With DFT-r2SCAN, we obtain for Mo2VTi2 (R-3m, rhombohedral) a cell volume per atom of 15.4 Å^3/atom.
In the lab, ZrO (Fm-3m) shows a volume of 12.33 Å³/atom (diffraction). With DFT-r2SCAN, we obtain for rock-salt zirconium monoxide (Fm-3m, cubic) a cell volume per atom of 12.0 Å^3/atom.
With DFT-r2SCAN, we obtain for CaCu3Se3 (R-3) a cell volume per atom of 20.2 Å^3/atom.
With r²SCAN+rVV10, we obtain for potassium disulfide (K2S2) (P-62m, hexagonal) a cell volume per atom of 29.8 Å^3/atom.
With r²SCAN+rVV10, we obtain for maricite-type VMnAgO4 a cell volume per atom of 12.2 Å^3/atom.
In the lab, Mg2BaGe2 (I4/mmm) shows a volume of 24.71 Å³/atom (diffraction). With r²SCAN+rVV10, we obtain for Mg2BaGe2 (I4/mmm, tetragonal) a cell volume per atom of 24.4 Å^3/atom.
With r²SCAN+rVV10, we obtain for K4BaI6 (Cmcm) a cell volume per atom of 43.6 Å^3/atom.
Calculations on Ga4LaSr (P6/mmm, hexagonal) with revTPSS yield a cell volume per atom of 24.2 Å^3/atom.
With DFT-PBEsol, we obtain for Zn3NiSr4 (Pmm2, orthorhombic) a cell volume per atom of 28.6 Å^3/atom.
Calculations on GaFeTeO6 (P-31c, trigonal) with DFT-r2SCAN yield a cell volume per atom of 10.6 Å^3/atom.
With r²SCAN+D4, we obtain for tetradymite (Bi14Te13S8) a cell volume per atom of 32.1 Å^3/atom.
Calculations on La23RhAl72 (P-6m2) with DFT-PBEsol yield a cell volume per atom of 21.3 Å^3/atom.
Calculations on Ge3P4 (P-43m, cubic) with DFT-HSE06 yield a cell volume per atom of 20.3 Å^3/atom.
With DFT-r2SCAN, we obtain for Ag2C3Se3 (P-1, triclinic) a cell volume per atom of 19.3 Å^3/atom.
With r²SCAN+rVV10, we obtain for hafnium tritelluride (HfTe3) (Cmcm, orthorhombic) a cell volume per atom of 28.1 Å^3/atom.
With r²SCAN+rVV10, we obtain for InCdPS (R3m, rhombohedral) a cell volume per atom of 25.3 Å^3/atom.